First-principles data

zinc aluminum sulfide (Zn₂Al₂S₅) (P2₁)
functional: DFT (r2SCAN)
rate of change of the band gap with pressure: 60.0 meV/GPa
calculated band gap volume deformation potential: -2.82 eV
calculated direct band gap deformation potential ∂E_g,dir/∂ln V: -2.82 eV
incompressibility K: 47.0 GPa

C₁₃H₁₀CuN₂O₄ (P2₁)
functional: r2SCAN+rVV10
rate of change of the band gap with pressure: -27.1 meV/GPa
calculated band gap volume deformation potential: 0.52 eV
calculated direct band gap deformation potential ∂E_g,dir/∂ln V: 0.55 eV
incompressibility K: 19.1 GPa

Er2Mn2O7 (Fd-3m)
functional: r2SCAN+U
remark: 4f levels left out; 4f moments left out
rate of change of the band gap with pressure: 26.1 meV/GPa
calculated band gap volume deformation potential: -5.61 eV
calculated direct band gap deformation potential ∂E_g,dir/∂ln V: -6.20 eV
volume scaling exponent of the magnetic moment: 0.61
incompressibility K: 215 GPa

cuprous mercuric iodide (Cu₂HgI₄) (P4̄2m)
functional: r2SCAN+rVV10
rate of change of the band gap with pressure: 42.3 meV/GPa
calculated band gap volume deformation potential: -1.11 eV
calculated direct band gap deformation potential ∂E_g,dir/∂ln V: -0.69 eV
incompressibility K: 26.3 GPa

Ca2LuNbO6 (P21/c)
functional: DFT (r2SCAN)
rate of change of the band gap with pressure: 0.6 meV/GPa
calculated band gap volume deformation potential: -0.09 eV
calculated direct band gap deformation potential ∂E_g,dir/∂ln V: -0.09 eV
incompressibility K: 157 GPa

lanthanum titanium niobium oxide (LaTiNbO₆) (C2)
functional: DFT (r2SCAN)
rate of change of the band gap with pressure: 1.9 meV/GPa
calculated band gap volume deformation potential: -0.23 eV
calculated direct band gap deformation potential ∂E_g,dir/∂ln V: -0.62 eV
incompressibility K: 118 GPa

BaTiGe₂O₇ (C2)
functional: DFT (r2SCAN)
rate of change of the band gap with pressure: 33.8 meV/GPa
calculated band gap volume deformation potential: -3.33 eV
incompressibility K: 98.5 GPa

Ge3Te2Se (P-3m1)
functional: r2SCAN+rVV10
rate of change of the band gap with pressure: -76.3 meV/GPa
calculated band gap volume deformation potential: 4.49 eV
calculated direct band gap deformation potential ∂E_g,dir/∂ln V: 4.49 eV
incompressibility K: 58.8 GPa

α-quartz-type iron(III) phosphate (P3₁21)
functional: r2SCAN+U
rate of change of the band gap with pressure: 11.9 meV/GPa
calculated band gap volume deformation potential: -0.30 eV
calculated direct band gap deformation potential ∂E_g,dir/∂ln V: -0.30 eV
volume scaling exponent of the magnetic moment: 0.00
incompressibility K: 25.2 GPa
measured: bulk modulus 24.2 GPa (high-pressure neutron powder diffraction)

barium magnesium chromium nitride (BaMg₂CrN₄) (Pmn2₁)
functional: DFT (r2SCAN)
rate of change of the band gap with pressure: 14.7 meV/GPa
calculated band gap volume deformation potential: -1.49 eV
calculated direct band gap deformation potential ∂E_g,dir/∂ln V: -1.49 eV
incompressibility K: 101 GPa

Zr₂Pt₂InBi intermetallic (I4̄2d)
functional: DFT (r2SCAN)
rate of change of the band gap with pressure: 10.0 meV/GPa
calculated band gap volume deformation potential: -1.33 eV
calculated direct band gap deformation potential ∂E_g,dir/∂ln V: -1.33 eV
incompressibility K: 133 GPa

lanthanum osmium oxide (La₃OsO₇) (Cmcm)
functional: DFT (r2SCAN)
rate of change of the band gap with pressure: -14.8 meV/GPa
calculated band gap volume deformation potential: 1.79 eV
calculated direct band gap deformation potential ∂E_g,dir/∂ln V: 1.47 eV
volume scaling exponent of the magnetic moment: 0.03
incompressibility K: 121 GPa

calcium tin telluride (CaSn₂Te₃) (Immm)
functional: r2SCAN+rVV10
rate of change of the band gap with pressure: -53.5 meV/GPa
calculated band gap volume deformation potential: 2.40 eV
calculated direct band gap deformation potential ∂E_g,dir/∂ln V: 2.50 eV
incompressibility K: 44.9 GPa

caesium bismuthide (Cs₃Bi) (Fm3̄m)
functional: r2SCAN+rVV10
rate of change of the band gap with pressure: 292 meV/GPa
calculated band gap volume deformation potential: -3.46 eV
incompressibility K: 11.8 GPa

yttrium magnesium chromium sulfide (YMg₂Cr₃S₈) (R3̄m)
functional: DFT (r2SCAN)
rate of change of the band gap with pressure: -1.3 meV/GPa
calculated band gap volume deformation potential: 0.10 eV
calculated direct band gap deformation potential ∂E_g,dir/∂ln V: 0.14 eV
volume scaling exponent of the magnetic moment: 0.37
incompressibility K: 77.7 GPa

spinel trisilicon tetranitride
functional: DFT (r2SCAN)
rate of change of the band gap with pressure: 13.6 meV/GPa
calculated band gap volume deformation potential: -4.37 eV
calculated direct band gap deformation potential ∂E_g,dir/∂ln V: -4.08 eV
incompressibility K: 322 GPa
measured: bulk modulus 303.4 GPa (cubic spinel (gamma), ceramic, Brillouin scattering)

In₃AsTe₃ (Cm)
functional: r2SCAN+rVV10
rate of change of the band gap with pressure: 109 meV/GPa
calculated band gap volume deformation potential: -3.59 eV
calculated direct band gap deformation potential ∂E_g,dir/∂ln V: -3.59 eV
incompressibility K: 33.1 GPa

silver potassium carbonate (KAgCO₃) (Pcca)
functional: DFT (r2SCAN)
rate of change of the band gap with pressure: 19.8 meV/GPa
calculated band gap volume deformation potential: -0.72 eV
calculated direct band gap deformation potential ∂E_g,dir/∂ln V: -0.92 eV
incompressibility K: 36.3 GPa

frolovite (calcium tetrahydroxyborate)
functional: r2SCAN+rVV10
rate of change of the band gap with pressure: 116 meV/GPa
calculated band gap volume deformation potential: -5.69 eV
calculated direct band gap deformation potential ∂E_g,dir/∂ln V: -5.51 eV
incompressibility K: 49.0 GPa

VO(OH)2 (C2/c)
functional: r2SCAN+U+rVV10
rate of change of the band gap with pressure: -34.9 meV/GPa
calculated band gap volume deformation potential: 2.69 eV
calculated direct band gap deformation potential ∂E_g,dir/∂ln V: 2.62 eV
volume scaling exponent of the magnetic moment: 0.22
incompressibility K: 77.1 GPa

AgBiOF2 (Cmcm)
functional: DFT (r2SCAN)
rate of change of the band gap with pressure: -15.5 meV/GPa
calculated band gap volume deformation potential: 1.12 eV
calculated direct band gap deformation potential ∂E_g,dir/∂ln V: 1.14 eV
incompressibility K: 72.4 GPa

Ag2HfTe3 (C2/m)
functional: r2SCAN+rVV10
rate of change of the band gap with pressure: -58.2 meV/GPa
calculated band gap volume deformation potential: 2.36 eV
calculated direct band gap deformation potential ∂E_g,dir/∂ln V: 1.40 eV
incompressibility K: 40.5 GPa

yttrium cadmium indium chloride (YCdInCl₆) (P3̄1c)
functional: r2SCAN+rVV10
rate of change of the band gap with pressure: -310 meV/GPa
calculated band gap volume deformation potential: 5.24 eV
calculated direct band gap deformation potential ∂E_g,dir/∂ln V: 5.24 eV
incompressibility K: 16.9 GPa

rubidium chromium bromide (Rb₃CrBr₆) (R3̄c)
functional: r2SCAN+U+rVV10
rate of change of the band gap with pressure: -6.8 meV/GPa
calculated band gap volume deformation potential: 0.07 eV
calculated direct band gap deformation potential ∂E_g,dir/∂ln V: -0.01 eV
volume scaling exponent of the magnetic moment: 0.06
incompressibility K: 10.2 GPa